First-principles data

[GGA-PBEsol] tetragonal ordered LiIn0.75Ga0.25 (P4/mmm): incompressibility = 32 GPa
[SCAN] orthorhombic VNiSi (Imma): electronic DOS in a window of about ±0.2 eV centered on the Fermi energy = 0.723 states/eV per atom
[HSE06] tetragonal AgAsN2 (I-42d): incompressibility = 147 GPa
[HSE06] CdZn2S2Se (C222), +1% biaxial strain in the (001) plane (remark: without LO-TO splitting): top zone-centre optical mode = 313 cm⁻¹
[r²SCAN] rhombohedral CaGa2TiO6 (R3): static relative permittivity = 18
[rMS-RPBEl] orthorhombic VWIr2 (Cmmm): theoretical E_gap = 0.0 eV
[GGA-PBEsol] LaRhP (P63/mmc): ρλ figure of merit for c-axis transport = 21.94 10⁻¹⁶ Ω m², Poisson's ratio νH in the Hill approximation = 0.364, longitudinal sound velocity vl (polycrystalline) = 4.823 km s⁻¹, isotropic aggregate VS = 2.227 km s⁻¹, elastic Debye temperature θD = 275.3 K
[GGA-PBEsol] tetragonal Li2Mg2SbBi (P4mm): elastic stiffness constant C13 = 13.58 GPa, elastic stiffness constant C33 = 56.19 GPa, elastic stiffness constant C44 = 10.03 GPa, Poisson's ratio νH in the Hill approximation = 0.280, longitudinal sound velocity vl (polycrystalline) = 3.264 km s⁻¹, isotropic aggregate VS = 1.805 km s⁻¹
[MACE-MPA-0 (machine-learned potential)] LiAg2Si (Fm-3m): V/N = 16 Å³/atom
[TM] monoclinic InGaAlN3 (Cm), +1.6% equibiaxial strain in (010): theoretical E_gap = 1.0 eV
[HSE06] orthorhombic Ta2Nb2CN3 (Amm2) (remark: doubtful: it includes the strain energy of another functional's geometry): formation energy per atom = -1.0 eV atom⁻¹
[r²SCAN] trigonal Fe2Co3Ge (P-3m1): frequency of the lowest Γ-point optical mode (negative values denote imaginary frequencies) = 182.2 cm⁻¹
[r²SCAN] rhombohedral Pb3Sn2SeTe4 (R-3m), +1.6% equibiaxial strain in (11-20): E_strain = 4.464 meV/atom, average in-plane normal stress (+ tensile, − compressive) = 1.328 GPa
[GGA-PBEsol] tetragonal Sr3ZnN2O (P4/mmm) (remark: doubtful): static relative permittivity = 20
[GGA-PBEsol] orthorhombic ordered In0.6Al0.4P (Imm2): frequency of the lowest Γ-point optical mode (negative values denote imaginary frequencies) = 58.26 cm⁻¹, mean electronic dielectric constant ε∞ = 9.810, direction-averaged lattice contribution to the thermal conductivity at 300 K = 25.12 W/m·K, isotopically pure lattice thermal conductivity κ_pure at 300 K, averaged over x, y and z = 25.18 W/m·K, long-wavelength refractive index n∞ averaged over polarisation directions = 3.132
[BEEF-vdW] cubic TiOsGa2 (F-43m) (remark: without LO-TO splitting): top zone-centre optical mode = 235 cm⁻¹
[PBEsol+D3(BJ)] orthorhombic CuAl3Ga2O8 (Imm2) (remark: doubtful: the gap is so narrow that the bands may be inverted): effective mass of electrons = 0.37 m₀
[GGA-PBEsol] trigonal Cs6OTe2 (P-3m1): V/N = 41 Å³/atom
[LDA] trigonal GaAl2N3 (P3m1): theoretical Eg^dir = 3.075 eV; vs experiment: GaAl2N3 (alloy, P63mc): band gap 4.87 eV (film, optical transmittance and reflectance)
[MACE-MPA-0 (machine-learned potential)] half-Heusler HfIrAs (F-43m): frequency of the lowest Γ-point optical mode (negative values denote imaginary frequencies) = 153.7 cm⁻¹
[evGW0@r2SCAN] tetragonal VNbO5 (P4/nmm): theoretical E_gap = 3.6 eV
[HSE06] MgGeAs2O8 (C2/m), on the lattice of MgGeP2O8: theoretical Eg^dir = 4.421 eV
[HSE06] orthorhombic Mg3Cd2ZnO6 (Amm2): theoretical E_gap = 2.3 eV
[HLE17] monoclinic Au2Al2SeS3 (C2): effective mass of electrons = 0.31 m₀
[HSEsol] rhombohedral ordered Ge0.7Si0.3 (R3m): effective mass of electrons = 0.24 m₀
[GGA-PBEsol] rhombohedral Ta6CN5 (R32): elastic stiffness constant C33 = 853.4 GPa, elastic stiffness constant C44 = 235.2 GPa, Poisson's ratio νH in the Hill approximation = 0.223, longitudinal sound velocity vl (polycrystalline) = 6.666 km s⁻¹, isotropic aggregate VS = 3.980 km s⁻¹, elastic Debye temperature θD = 594.7 K
[HSE06] monoclinic RbNa2Sc3S6 (Cm), constrained to the RbNa2Sc3Se6 lattice (remark: doubtful: a control may not isolate what it is meant to, or may not be quite as described): theoretical E_gap = 3.2 eV
[HSE06+D3(BJ)] monoclinic ZrMoS4 (Pm), +1.5% equibiaxial strain in (001): V/N = 19 Å³/atom
[GGA-PBEsol] Sr2ZnIn3 (Cm): longitudinal sound velocity vl (polycrystalline) = 3.642 km s⁻¹, isotropic aggregate VS = 2.175 km s⁻¹, elastic Debye temperature θD = 238.5 K
[HSE06] HfNb3Ti2N6 (P3m1): formation energy per atom = -1.5 eV atom⁻¹
[r²SCAN] orthorhombic Ba2SrS3 (Immm): theoretical Eg^dir = 2.783 eV
[GGA-PBEsol] Ca2SnO4 (Pbam), -1.5% biaxial strain in the (001) plane: frequency of the lowest Γ-point optical mode (negative values denote imaginary frequencies) = 106.9 cm⁻¹